Calculated properties

Compound	Symmetry	System	experiment	Method	Calculated largest Eg near the Fermi energy [eV]	Calculated E_LUMO − E_HOMO [eV]
LaCoH6	R-3m	-	-	DFT-HSE06	3.141	3.141
Ba3O4Pt	I4/mmm	neutral V_Ba (4-fold site), 32-atom cell	-	DFT (LDA)	1.902	0.000
delafossite silver aluminate	R-3m	Rh_Al, 1 in 13	undoped AgAlO2 (3-layer polytype, R-3m): band gap = 3.2 eV (powder, diffuse reflectance)	DFT-HSE06	2.586	2.586
M-yttrium tantalate	C2/c	Na_Y, 1 in 4	undoped YTaO4 (C2/c): band gap = 5.0 eV (transmittance)	DFT-r2SCAN	3.614	0.000